Computed values

Calculations on monoclinic FePS3 (space group C2/m, monoclinic) with rVV10 yield a formation enthalpy of -0.26 eV per atom. With PBEsol, we obtain for trigonal BiTeI (space group P3m1, trigonal) a formation enthalpy of -0.35 eV per atom. Experimentally, it has a formation enthalpy of -82.58 kJ/mol (298 K, EMF data of Aliev and Babanly 2008). With optB86b-vdW, we obtain for berndtite (SnS2) (space group P-3m1, trigonal) a formation enthalpy of -0.45 eV per atom. In experiments on SnS2 (P-3m1), the formation enthalpy is -167.4 kJ/mol (298 K). Calculations on CoTa2O6 (space group P42/mnm) with HSE06 yield a formation enthalpy of -2.66 eV per atom. Calculations on Cs3Bi2Br9 (space group P-3m1) with HSE06 yield a formation enthalpy of -1.36 eV per atom. Calculations on tetragonal LaOBr (space group P4/nmm, tetragonal) with RPBE (remark: it relaxed far from the starting structure) yield a formation enthalpy of -2.89 eV per atom. With vdW-DF-cx, we obtain for orthorhombic InSmBa2Se5 (space group Cmc21, orthorhombic) a formation enthalpy of -1.68 eV per atom. Calculations on monoclinic Hg3Bi2S2Cl8 (space group C2/m, monoclinic) with SCAN yield a formation enthalpy of -0.82 eV per atom. With vdW-DF-cx, we obtain for Fe2P (space group P-62m) a formation enthalpy of -0.52 eV per atom. In the lab, Fe2P (P-62m) shows a formation enthalpy of -39 kcal/mol (298 K). With PBE0, we obtain for chalcocyanite (CuSO4) a formation enthalpy of -1.21 eV per atom. Measurements on it find a formation enthalpy of -769.9 kJ/mol, or -1.33 eV/atom (orthorhombic, 298 K). With LAK, we obtain for B2 NiAl (space group Pm-3m) a formation enthalpy of -0.60 eV per atom. When it is measured, the formation enthalpy is -118 kJ/mol, or -0.611 eV/atom (β′, 298 K). Calculations on crednerite MnCuO2 with r2SCAN+U yield a formation enthalpy of -1.50 eV per atom.